Simulation summary

SevenNet-0+D3(BJ) (machine-learned potential) gives Rb2BaMgP2O8 (space group P-3m1) a V/N of 14 Å^3/atom.

PBEsol predicts that BaSrZr2O6 (space group Fm-3m) has a lowest zone-center optical phonon frequency (negative if imaginary) of -149.0 cm⁻¹, a ⟨ε∞⟩ of 4.786, a directionally averaged long-wavelength refractive index of 2.188 and a signed birefringence (nε − nω) of 0.000.

rev-vdW-DF2 gives MoW3S6Se2 (space group Cm) (uniaxial strain ∥ [001]: +1.6%, transverse dimensions constant) (remark: doubtful) an electron effective mass of 0.56 m_e.

PBEsol predicts that a sheet of ReMoSe4 has an avg. NN distance rNN of 2.501 Å, an out-of-plane distance between the outermost atoms of 3.584 Å, an a-axis lattice constant of 3.189 Å, a unit-cell parameter b of 5.672 Å and a mean distance between the rhenium site and the 6 closest atoms of 2.507 Å.

PBEsol gives La2FeAlO6 (space group R-3) (under biaxial strain of -1.5% in the (0001) plane) a ⟨σ∥⟩ (tension positive) of -5.623 GPa.

PBEsol gives LaNiAl2 (space group Cmmm) (under biaxial strain of +0.75% in the (001) plane) an average DOS within approximately ±0.2 eV of the Fermi level of 0.793 states/eV per atom, a strain-induced change in total energy of 1.250 meV/atom and a ⟨σ∥⟩ (tension positive) of 1.278 GPa.

Experimentally, unstrained ZrPdSn (F-43m) has a volume of 21.05 Å³/atom (diffraction). PBEsol gives half-Heusler ZrPdSn (under biaxial strain of +1.5% in the (111) plane) a V/N of 21 Å^3/atom.

PBE predicts that KScZr2O6 (space group Pmm2) has a ΔEf of -3.0 eV atom⁻¹.

PBEsol predicts that LaIrIn5 (space group P4/mmm) (+1.6% biaxial strain in the (001) plane) has an average DOS within approximately ±0.2 eV of the Fermi level of 0.342 states/eV per atom, a strain-induced change in total energy of 4.957 meV/atom and a ⟨σ∥⟩ (tension positive) of 2.114 GPa.

Experimentally, TiNi (P21/m) at ambient pressure has a volume of 13.73 Å³/atom (diffraction). PBEsol gives TiNi (space group P-6m2) (at 7.5 GPa) a V/N of 12 Å^3/atom.

r2SCAN gives TiCrP (space group P-62m) (at 20 GPa) an average DOS within approximately ±0.2 eV of the Fermi level of 0.436 states/eV per atom.

PBE predicts that IrCu (space group P-6m2) has a lowest zone-center optical phonon frequency (negative if imaginary) of 97.79 cm⁻¹.